DFT results

- CoAl in Pmmn: EAM (force field) (remark: doubtful: it relaxed to a cell whose proportions differ from the given one's by over 8%) volume per atom 14 A^3/atom
- ZrSe2 in P21/m: DFT (PBEsol) volume per atom 23 A^3/atom
- V2Zn5Fe in C222: DFT (PBEsol) (remark: doubtful: two programs disagree under PBEsol) volume per atom 13 A^3/atom
- AuGa2 in Ibam: DFT (r2SCAN) volume per atom 18 A^3/atom [experiment: AuGa2 (Fm-3m): volume 18.57 Å³/atom (diffraction)]
- ordered Mg0.5Hg0.5S in P3m1: DFT (r2SCAN) volume per atom 24 A^3/atom
- tetragonal Cu3AsS4: hybrid DFT (HSE06) volume per atom 18 A^3/atom [experiment: Cu3AsS4 (Pmn21): volume 18.46 Å³/atom (diffraction)]
- ordered Hf0.75Zr0.25 in Pm-3m: rev-vdW-DF2 volume per atom 22 A^3/atom
- HfV2SiC4 in P3m1: r²SCAN+rVV10 volume per atom 12 A^3/atom